DFT (PBEsol) predicts that cubic Li₄OS (P-43m, cubic) (remark: without LO-TO splitting) has a highest phonon wavenumber at q = 0 (without LO–TO splitting) of 713 cm-1.
DFT (PBEsol) gives 3C-SiC (biaxially strained by -1% in the (001) plane) (remark: without LO-TO splitting) a highest phonon wavenumber at q = 0 (without LO–TO splitting) of 801 cm-1. When unstrained SiC (3C (zinc blende), F-43m) is measured, the highest zone-centre phonon is 797.5 cm⁻¹ (292 K, FTIR reflectance).
DFT (LDA) gives SiSn (F-43m) a polycrystalline transverse sound velocity of 2.961 km/s and a Debye temperature from elastic constants of 327.1 K.
PET-MAD-S 1.6 (machine-learned potential) predicts that cubic TlNaTiF₆ (F-43m, cubic) has a lowest Γ-point phonon frequency excluding acoustic modes (imaginary reported as negative) of 62.48 cm-1.
DFT (PBEsol) gives trigonal CuInB₂C₂ (P-3m1, trigonal) a volume per atom of 10.1 Å3/atom.
PW91 gives orthorhombic Sn₃SiO₈ (Cmmm, orthorhombic) an electron effective mass m* of 0.16 m_0.
PBE+U predicts that rhombohedral CrSbO₃ (R3c, rhombohedral) has a net magnetic moment μ of 0.60 μB per atom.
PET-OMat-S (machine-learned potential) predicts that CsBa2PCl2 (P-6m2) has a Voigt–Reuss–Hill shear modulus of 10.81 GPa, an E_Hill of 28.00 GPa, a C11 of 38.93 GPa, a C12 of 19.15 GPa, a C13 of 11.50 GPa and a C33 of 43.09 GPa.